Simulation summary

We ran MACE-MPA-0 (machine-learned potential) on ScK2SbTe3S [Pm] (uniaxial strain ε = +2.4% along [001]) and found that its volume is 32.7 Å³/atom.
When Cu4NiPd [P4/mmm] is calculated with HSE06 hybrid DFT, the volume is 12.2 Å³/atom.
When InAl2P3 [P3m1] is calculated with MS-B86bl, the volume is 22.5 Å³/atom.
We ran SCAN+rVV10 on SnZnTeO6 [P312] and found that its volume is 11.6 Å³/atom.
We ran r2SCAN meta-GGA on Au3PSe4 [I-42m] and found that its volume is 24.5 Å³/atom.
We ran HSE06+D3(BJ) on SnTi2S2Se4 [P3m1] and found that its volume is 21.0 Å³/atom.
When Er2BiTe [R-3m] (at 4.5 GPa) is calculated with MACE-MPA-0 (machine-learned potential), the volume is 27.8 Å³/atom.
When RbBrF2 [P63/mmc] (+2% biaxial strain in the (0001) plane) is calculated with revTPSS, the volume is 28.7 Å³/atom.
We ran GGA-PBEsol on Ga2CuIr2FeTi2 [P-4m2] and found that its volume is 13.4 Å³/atom.
When RhMnTiGe [F-43m] (biaxially strained by +0.8% in the (001) plane) is calculated with GGA-PBEsol, the volume is 13.1 Å³/atom.
We ran SG4 on Sc6Si2GeSe3 [C2/m] and found that its volume is 19.8 Å³/atom.
When Zn2CdBeSe4 [R3m] is calculated with MACE-MPA-0 (machine-learned potential), the volume is 23.6 Å³/atom.
We ran GGA-PBEsol on MgHgO2 [R-3m] (at 12 GPa) and found that its volume is 12.0 Å³/atom.
When silicon(IV) oxide (SiO2) [P6_322] is calculated with rev-vdW-DF2, the volume is 15.4 Å³/atom. In experiments on SiO2 (P3221), the volume is 12.54 Å³/atom (diffraction).
When Au6LiAg [Cmmm] (+1.5% uniaxial strain along [010]) is calculated with r2SCAN meta-GGA, the volume is 17.0 Å³/atom.
We ran GGA-PBEsol on MgBeSn2P2As2 [P1] (+2% biaxial strain in the (001) plane) and found that its volume is 23.7 Å³/atom.
We ran HSE06 hybrid DFT on Sn6O [P-31m] and found that its volume is 24.1 Å³/atom.
We ran PET-OMAD-S (machine-learned potential) on ordered Sr2.5Ca0.5Ag2Zn [C2/m] and found that its volume is 27.5 Å³/atom.
When Cu4HfY [P4/mmm] is calculated with r2SCAN meta-GGA, the volume is 16.1 Å³/atom.
When ordered Hf0.25Zr0.75C [Pm-3m] is calculated with rSCAN, the volume is 12.9 Å³/atom.
We ran GGA-PBEsol on Al2ZnSe3S [Cm] and found that its volume is 22.6 Å³/atom.
When Si2GeSn [P3m1] (-3% biaxial strain in the (10-10) plane) is calculated with r2SCAN meta-GGA, the volume is 23.0 Å³/atom.
When CaLuS2 [P4/mmm] is calculated with LAK, the volume is 21.2 Å³/atom.
We ran GGA-PBEsol on NiRu3Y2 [R-3m] and found that its volume is 16.6 Å³/atom.